Calculated properties

We ran r²SCANh on Ge_Nb in rhombohedral perovskite potassium niobate (substitution level 1/7) (remark: doubtful) and found that its total magnetization of the cell is 0.500 Bohr magnetons and its largest single-site spin moment (m_max) is 0.030 Bohr magnetons.

When Sn_Ga in Mg₂Cu₃Ga intermetallic [P6₃/mmc, #194] (25% Sn doping) is calculated with TPSS (remark: doubtful), the N(E) within ~0.4 eV of E_F is 0.283 states/eV per atom.

We ran hybrid DFT (HSE06) on the (11-20) surface plane of lanthanum copper indium oxide (LaCu₂InO₄) [P-3m1, #164] (3.6 Å slab) and found that its calculated E_g^dir is 2.515 eV.

When a (100) film of Co₃Pt₂Ni₄ intermetallic (around 11 Å in thickness, indices relative to the ordered structure's axes) is calculated with hybrid DFT (HSE06), the WF is 4.36 eV.

When neutral Sn_Se (8-fold site) in a sheet of SnW₂S₄Se₂ (periodic cell with 27 atoms) is calculated with DFT-LDA (remark: doubtful), the conduction band minimum below the vacuum level is 5.19 eV.

We ran DFT (r2SCAN) on Ti substituting for In (site 3 of 4) in Y3ScIn4N8 [Cm] (1 in 8) and found that its cell length a is 21.75 angstrom, its unit-cell edge length b is 3.344 angstrom, its c-axis lattice parameter is 5.773 angstrom, its ⟨d⟩ from the doped site to its 6 NNs is 2.251 angstrom and its volumetric strain based on volume per atom is -1.241 %.

We ran HSE12 on Rh₂Pt intermetallic [I4/mmm, #139] and found that its N(E) within ~0.2 eV of E_F is 0.901 states/eV per atom and its Fermi velocity averaged over the Fermi surface is 6.222 10⁵ m/s.

We ran N12 on the (010) surface of Ca6IrAg5 [Cmmm] (7.6 Å film) (remark: doubtful) and found that its N(E) within ~0.2 eV of E_F is 0.534 states/eV per atom.

We ran DFT (PBEsol) on the (101) surface plane of CoIn₂ intermetallic [I4/mcm, #140] (10.5 Å slab) and found that its mean nearest-neighbor separation is 2.568 angstrom, its slab thickness between the outermost nuclei is 8.978 angstrom and its min. internuclear distance is 2.504 angstrom.

When 1T-niobium diselenide is calculated with HSE06+D3(BJ), the volume per atom is 19.9 A^3/atom. In the lab, NbSe2 (P-6m2) shows a volume of 22.24 Å³/atom (diffraction).

We ran SCAN+rVV10 on the (10-10) surface plane of Ca₃ZnAl₃Sn₂ intermetallic [P-62m, #189] (18.8 Å slab) and found that its calculated bandgap energy is 0.00 eV.

We ran DFT (r2SCAN) on a neutral Ba vacancy in BaZnGa2Al [I-4m2] (25-atom cell) and found that its average outward displacement of the defect's nearest neighbors is -0.040 angstrom and its greatest distance moved by any host atom is 0.082 angstrom.

We ran DFT (PBEsol) on Zn_Al (site 3 of 3) in Al₃B₃As₄Sb₂ [P3m1, #156] (16.7% Zn doping) (remark: doubtful) and found that its total magnetization of the cell is 0.100 Bohr magnetons and its largest single-site spin moment (m_max) is 0.029 Bohr magnetons.

When neutral Pd_Zn in PdCuZn₂ intermetallic [Fm-3m, #225] (periodic cell with 32 atoms) is calculated with DFT-LDA, the N(E) within ~0.4 eV of E_F is 0.336 states/eV per atom.

We ran rVV10 on Te_Cu in 3R-CuLaO₂ (25% Te doping) (remark: doubtful) and found that its total magnetization of the cell is 0.000 Bohr magnetons and its largest single-site spin moment (m_max) is 0.000 Bohr magnetons.

We ran DFT (r2SCAN) on PbFCl-type NdSF (001) (13.6 Å slab) (remark: doubtful: the cell isn't fully relaxed) and found that its conduction band minimum below the vacuum level is 5.49 eV.

We ran DFT (PBEsol) on half-Heusler NiScSb (110) [F-43m, #216] (12.8 Å slab) and found that its ionisation energy is 3.91 eV.

We ran DFT (r2SCAN) on As substituting for S (next to 2 Mo and 1 V) in a sheet of MoVS4 (1 in 24) and found that its WF is 6.07 eV.

When Cl substituting for S in RhSbS [P213] (25% Cl) is calculated with DFT (r2SCAN), the cell length a is 6.123 angstrom, the ⟨d⟩ from the doped site to its 4 NNs is 2.608 angstrom and the volumetric strain based on volume per atom is 2.762 %.

When the (110) surface of SrSbO2Cl [P21/m] (10.5 Å film) is calculated with HISS, the ionisation energy is 7.05 eV.

When Ta₂Ni₅ intermetallic [C2/c, #15] is calculated with DFT (PBEsol), the N(E) within ~0.4 eV of E_F is 0.838 states/eV per atom.

We ran DFT-LDA on Ni8InSn2 [Immm] (remark: doubtful: it includes the strain energy of another functional's geometry) and found that its formation energy per atom is -0.13 eV/atom.

When PrBa₂SbO₆ [R-3, #148] is calculated with SCAN+rVV10, the net spin moment is 0.20 μB/atom.

When Nb₃Rh intermetallic [Pm-3n, #223] is calculated with r²SCAN+SOC, the N(E) within ~0.4 eV of E_F is 0.813 states/eV per atom.

When Sn5Ge3Te4 [Cm] is calculated with rVV10, the volume per atom is 34.4 A^3/atom.

When Sn_Mg in Ba₂MgGa₇ intermetallic [P-4m2, #115] (substitution level 1/4) is calculated with DFT-LDA (remark: doubtful: it includes the strain energy of another functional's geometry), the substitution energy E_sub is -0.13 eV.

When the (110) surface of inverse Heusler Mn2CoGe [F-43m] (4.0 Å film) is calculated with DFT (r2SCAN), the N(E) within ~0.2 eV of E_F is 0.618 states/eV per atom and the largest single-site spin moment (m_max) is 3.946 Bohr magnetons.

When the (100) surface plane of Fe₂Al intermetallic [I4/mmm, #139] (5.7 Å slab) is calculated with hybrid DFT (HSE06) (remark: doubtful: it includes the strain energy of another functional's geometry), the E_surf is 1.93 J m-2.

We ran TM on MnCu2Al Heusler alloy [Fm-3m] (remark: doubtful: it includes the strain energy of another functional's geometry) and found that its formation energy per atom is -0.14 eV/atom.

When In_Mg (6-fold site) in magnesium molybdenum oxide (Mg₂Mo₃O₈) [P6₃mc, #186] (substitution level 1/4) is calculated with DFT-LDA (remark: doubtful: it includes the strain energy of another functional's geometry), the substitution energy E_sub is 2.80 eV.

We ran hybrid DFT (HSE06) on N_O (site 2 of 4) in monoclinic CoBa₂Si₂O₇ (substitution level 1/28) and found that its calculated widest gap in the density of states around E_F is 2.718 eV, its calculated occupied-unoccupied gap is 2.718 eV, its total magnetization of the cell is 13 Bohr magnetons and its largest single-site spin moment (m_max) is 2.857 Bohr magnetons.

When hafnium zirconium germanide (HfZrGe₂) [Pmc2₁, #26] is calculated with DFT (r2SCAN), the N(E) within ~0.4 eV of E_F is 0.281 states/eV per atom.